Calculated properties

| Formula | Space group | System | measured | Method | Volume per atom [Å3/atom] |
|---|---|---|---|---|---|
| rubidium lead telluride (Rb2PbTe2) | Ibam | - | - | PET-OMAD-S (machine-learned potential) | 45.7 |
| cubic NO2 | - | - | volume = 12.94 Å³/atom (100 K, diffraction) | r2SCAN+D3(BJ) | 12.2 |
| PdIn2Br4Cl2 | I4/mmm | -1% uniaxial strain along [001] | - | r2SCAN | 28.5 |
| cubic perovskite LiTaO3 | - | - | LiTaO3 (R3c): volume = 10.56 Å³/atom (diffraction) | r2SCAN | 12.1 |
| ordered In0.25Al0.75As0.25Sb0.75 | P3m1 | - | - | SCAN+rVV10 | 28.9 |
| lead cadmium selenide (Pb3CdSe4) | Amm2 | - | - | r2SCAN+rVV10 | 27.5 |
| Zn3Al3Si2TaO14 | P321 | - | - | r2SCAN | 10.6 |
| cubic BaZrO3 | Pm-3m | - | volume = 14.73 Å³/atom (diffraction) | TM | 14.9 |